1. monoclinic B$_{5}$P$_{2}$AsSb$_{2}$ (C2), Se$_{\mathrm{Sb}}$ center, 1 out of 8: r²SCAN+D3(BJ)-ATM calculated widest band gap in the vicinity of the Fermi level 1.179 eV, calculated ε(lowest unoccupied) − ε(highest occupied) 0.000 eV
2. trigonal In$_{3}$Ga$_{3}$AsSb$_{5}$ (P3m1): B1WC (remark: doubtful) calculated widest band gap in the vicinity of the Fermi level 0.242 eV, calculated ε(lowest unoccupied) − ε(highest occupied) 0.242 eV
3. Mo2SSe3 (P3m1), neutral S vacancy, 24-atom cell: PBE0@PBE calculated widest band gap in the vicinity of the Fermi level 1.082 eV, calculated ε(lowest unoccupied) − ε(highest occupied) 1.082 eV
4. trigonal RbScS$_{2}$O$_{8}$ (P$\bar{3}$), neutral H$_{\mathrm{i}}$ center, supercell size: 36 atoms: r²SCAN calculated widest band gap in the vicinity of the Fermi level 4.545 eV, calculated ε(lowest unoccupied) − ε(highest occupied) 4.545 eV
5. tetragonal CdZn$_{3}$S$_{2}$Se$_{2}$ (P$\bar{4}$m2): HSE calculated widest band gap in the vicinity of the Fermi level 2.341 eV, calculated ε(lowest unoccupied) − ε(highest occupied) 2.341 eV
6. hexagonal mercuric oxide: HSE calculated widest band gap in the vicinity of the Fermi level 2.419 eV, calculated ε(lowest unoccupied) − ε(highest occupied) 2.419 eV; vs experimental value: HgO (Pnma): band gap 2.2 eV (at an unstated temperature)
7. monoclinic NaTlS$_{3}$ (Cm): r²SCAN calculated widest band gap in the vicinity of the Fermi level 1.372 eV, calculated ε(lowest unoccupied) − ε(highest occupied) 1.372 eV
8. monoclinic MgHg$_{6}$Te$_{7}$ (Cm), Se$_{\mathrm{Te}}$ center (site 7 of 7), 1 out of 21: CAM-B3LYP calculated widest band gap in the vicinity of the Fermi level 2.264 eV, calculated ε(lowest unoccupied) − ε(highest occupied) 2.264 eV
9. orthorhombic HMnOCl (Cmc2$_{1}$), Al$_{\mathrm{Mn}}$ center, 1 out of 8: HSE calculated widest band gap in the vicinity of the Fermi level 3.067 eV, calculated ε(lowest unoccupied) − ε(highest occupied) 0.669 eV, net spin magnetization integrated over the cell 4 μB, largest local spin magnetic moment μ$_{spin}$ 4.446 μB
10. HfSn$_{4}$SSe$_{9}$, ultrathin sheet: r²SCAN+rVV10 calculated widest band gap in the vicinity of the Fermi level 0.610 eV, calculated ε(lowest unoccupied) − ε(highest occupied) 0.610 eV
11. monoclinic Ga$_{3}$Al$_{2}$N$_{2}$P$_{3}$ (Cm), As$_{\mathrm{N}}$ center (next to 2 Al and 2 Ga), 1 out of 6: WC calculated widest band gap in the vicinity of the Fermi level 0.491 eV, calculated ε(lowest unoccupied) − ε(highest occupied) 0.491 eV
12. orthorhombic Ca$_{2}$MnSe$_{3}$ (Cmcm), Cu$_{\mathrm{Mn}}$ center, 1 out of 6: HSE calculated widest band gap in the vicinity of the Fermi level 2.007 eV, net spin magnetization integrated over the cell 24 μB, largest local spin magnetic moment μ$_{spin}$ 4.377 μB